First-principles data

- Ca2Pd3In (R-3m): HSE06 hybrid DFT density of states within about 0.2 eV of the Fermi energy 0.376 states/eV per atom
- MoIr (P4/mmm): HSEsol average volume per atom 14 A^3/atom; vs experiment: MoIr (Pmma): volume = 14.64 Å³/atom (diffraction)
- ZrS3 (P21/m): PET-OMat-S+D3(BJ) (machine-learned potential) min. optical phonon freq. at Γ (imag. as negative) 74.83 cm-1
- CdHg6S7 (R3m): r2SCAN meta-GGA min. optical phonon freq. at Γ (imag. as negative) 15.14 cm-1
- PtAu5 (Cmmm), biaxial ε∥ = -1.2%, (100) plane: DFT (PBEsol) min. optical phonon freq. at Γ (imag. as negative) 75.38 cm-1
- PbSnTe2 (R3m): HISS computed electronic band gap 0.7 eV
- Ba4N2Se (Cmcm): DD-r2SCANH computed lowest direct band-gap energy E_dir 1.141 eV
- BaSrTiTe4 (P21/m): optB88-vdW computed electronic band gap 1.1 eV
- SiBr4 (I-42m), at 2 GPa: PET-OMAD-S+D3(BJ) (machine-learned potential) min. optical phonon freq. at Γ (imag. as negative) 66.52 cm-1
- LaCuPdIn (R3m): HSE06 hybrid DFT (remark: doubtful: it includes the strain energy of another functional's geometry) formation energy per atom -0.6 eV atom⁻¹
- Ca2Mg2SnGe (Imma): r2SCAN meta-GGA formation energy per atom -0.6 eV atom⁻¹
- CuSn2 (Fm-3m): DFT-LDA formation energy per atom 0.0 eV atom⁻¹
- Rb2Ca2AsSb (P4mm): r2SCAN meta-GGA highest zone-center phonon frequency of the computed cell 241.4 cm-1
- RbK2Br3 (P-3m1): HSE06 hybrid DFT computed lowest direct band-gap energy E_dir 5.468 eV
- B2 NiAl (Pm-3m), [110] axis strained uniaxially by +2%: HSE06 hybrid DFT min. optical phonon freq. at Γ (imag. as negative) 280.1 cm-1
- YAgAs (P63/mmc): HSE06 hybrid DFT min. optical phonon freq. at Γ (imag. as negative) 67.86 cm-1